HfSiO4 in R-3m
functional: WC
theoretical minimum direct energy gap: 4.092 eV

hexagonal cadmium(II) telluride
functional: PBE0@PBE
theoretical minimum direct energy gap: 2.202 eV
measured: CdTe (P63mc): band gap = 1.47 eV (film, UV-Vis absorption)